Computed values

Calculations on C6H4ClNO2 (space group P-1, no. 2) with rVV10 (remark: doubtful) yield a hole effective mass (harmonic mean over directions) of 3.801 m0. With PBEsol, we obtain for Pb4SeTe4Zn (space group R3m, no. 160) an electron band mass of 0.50 m0. With HSE06+D3(BJ), we obtain for C7H5BrSe2 (space group P21, no. 4) a calculated smallest direct gap of 1.834 eV and a hole effective mass (harmonic mean over directions) of 1.661 m0. With TASK, we obtain for ordered LiTaSe0.5Te1.5 (space group P3m1, no. 156) (P = 2 GPa) (remark: doubtful) an electron band mass of 0.46 m0. With PET-OMat-S (machine-learned potential), we obtain for As4Ni3PdZr3 (space group Pm, no. 6) a G_Hill of 62.09 GPa, a Hill Young's modulus E_H of 160.9 GPa, a ν_VRH of 0.295, a polycrystalline P-wave velocity of 5.281 km s⁻¹, a speed of sound (shear waves, polycrystal) of 2.845 km s⁻¹ and a Debye temperature Θ_D from the average sound velocity of 368.9 K. With r2SCAN+D3(BJ), we obtain for C6H4Br2O2S (space group Pc, no. 7) (-2% (001) biaxial strain) an electron band mass of 1.01 m0. With LAK, we obtain for CaCuO2 (space group P4/mmm, no. 123) (strained +3.6% in shear between [001] and [100]) a density of states N(E) averaged over approximately E_F ± 0.2 eV of 0.181 states/eV per atom, an average band velocity magnitude at E_F of 6.589 10⁵ m/s, a strain-induced change in total energy of 1.767 meV atom⁻¹ and a shear stress of 1.368 GPa. With r2SCAN, we obtain for TiZr15 (space group Pm-3m) a mass density of 6.489 g/cm³, an average nearest-neighbor distance ⟨d_NN⟩ of 3.037 angstrom, a unit-cell parameter a of 7.130 angstrom and a mean Zr-site bond distance (CN = 8) of 3.095 angstrom. Calculations on Sr2ZrO2Se2 (space group I4/mmm) with PBEsol yield a volume of 20.0 Å³ per atom. With PBEsol, we obtain for BCZr2 (space group Cmcm, no. 63) (keeping the Zr2BN lattice) a calculated band gap of 0.00 eV. Calculations on Fe3Sn2 (space group R-3m, no. 166) (P = 3 GPa) with r2SCAN yield a total magnetic moment per atom of 1.36 Bohr magnetons per atom. As measured, Fe3Sn2 (R-3m) at ambient pressure has a net moment of 1.18 μB/atom (roughly, at 5 K). With r2SCAN, we obtain for Hf4RhZr (space group P4/mmm, no. 123) (uniaxial strain ∥ [001]: +0.5%) a volume of 20.7 Å³ per atom. Calculations on CMoNZr (space group R3m, no. 160) with rSCAN yield a density of states N(E) averaged over approximately E_F ± 0.2 eV of 0.370 states/eV per atom and an average band velocity magnitude at E_F of 5.005 10⁵ m/s. Calculations on Ni6CuAgGa4 (space group I4/mmm) (+1% biaxial strain in the (100) plane) with PBEsol yield a volume of 12.1 Å³ per atom. With PBEsol, we obtain for MgLa2Co2 (space group Cmmm) a volume of 22.8 Å³ per atom. With PBEsol, we obtain for BaFLiSe (space group P4/nmm, no. 129) a C13 of 33.32 GPa, a C33 of 54.03 GPa, a C44 of 33.28 GPa, a ν_VRH of 0.253, a polycrystalline P-wave velocity of 4.070 km s⁻¹ and a speed of sound (shear waves, polycrystal) of 2.340 km s⁻¹. Calculations on ordered NbS0.5Se0.5Te (space group P3m1, no. 156) (+1% (0001) biaxial strain) with HSE06 yield a density of states N(E) averaged over approximately E_F ± 0.4 eV of 0.652 states/eV per atom. With HSE06+D3, we obtain for C2Cl4N3P (space group Cmcm, no. 63) (P = 1.5 GPa) a volume of 18.3 Å³ per atom. Calculations on Al4As3GaN2 (space group R3m, no. 160) with PBEsol yield a ΔH_f of -0.35 eV/atom. With PBEsol, we obtain for Li2O8Ti3Zn (space group P213, no. 198) (-0.8% (001) biaxial strain) (remark: without LO-TO splitting) an ω_max(Γ) of 717 1/cm. With SevenNet-0 (machine-learned potential), we obtain for Co4HgSc3 (space group R-3m, no. 166) a ΔH_f of -0.23 eV/atom. With SOGGA, we obtain for VMoMnGe (space group F-43m) (remark: not the ground state) a density of states N(E) averaged over approximately E_F ± 0.2 eV of 0.884 states/eV per atom, an average band velocity magnitude at E_F of 2.745 10⁵ m/s, a DOS spin polarization near E_F of 0.51 %, a G_Hill of 69.12 GPa, a Hill Young's modulus E_H of 186.7 GPa and a C11 of 266.4 GPa. Calculations on ScPt5Sb (space group P4/mmm) (+1.2% uniaxial strain along [100]) with OFR2 yield a volume of 17.2 Å³ per atom. Calculations on CuS2SeSi (space group C2/m, no. 12) with rev-vdW-DF2 yield a volume of 20.6 Å³ per atom. With rev-vdW-DF2, we obtain for ordered SnZrS3.5Se0.5 (space group P3m1, no. 156) an onset energy of strong light absorption (abs. coeff. 10/μm) of 1.554 eV, a reflectivity at 589 nm of 35.19 %, a refractive index at a wavelength of 589 nm of 3.382, an imaginary refractive index (589 nm) of 1.293, a refractive index at a wavelength of 193 nm of 1.851 and an imaginary refractive index (193 nm) of 2.368. Calculations on FeO6RuSr2 (space group C2/m, no. 12) (uniaxial strain ∥ [100]: -1%) with HSE06 yield an average lateral strain of 0.269 %. Calculations on B2LaRe2 (space group I4/mmm, no. 139) with HSE06 yield a calculated band gap of 0.00 eV. With PET-OMat-S (machine-learned potential), we obtain for Ag8P2Sb (space group C2/m, no. 12) an incompressibility of 71 GPa. Calculations on C4NNb5 (space group R-3m, no. 166) with PBEsol (remark: without LO-TO splitting) yield an ω_max(Γ) of 662 1/cm. Calculations on Al3GaBP5 (space group Cm) (-1% uniaxial strain along [001]) with GFN1-xTB (tight binding) yield a strain-induced change in total energy of 0.484 meV atom⁻¹ and a tension-positive uniaxial stress of -0.799 GPa. With rVV10, we obtain for C4H6 (space group C2/m, no. 12) an electron band mass of 0.69 m0. Calculations on CN6O (space group Pnma, no. 62) (P = 1 GPa) with r2SCAN+D3(BJ) yield a unit-cell parameter a of 5.277 angstrom, a unit cell dimension b of 5.391 angstrom, a unit-cell edge length c of 13.55 angstrom, a mass density of 1.931 g/cm³, an average nearest-neighbor distance ⟨d_NN⟩ of 1.180 angstrom and a distance from oxygen to the closest atom in its first coordination shell of 1.217 angstrom. Experimentally, CN6O (Pnma) has a = 5.431, b = 5.797, c = 13.8 Å (150 K, diffraction, on the paper's own axes).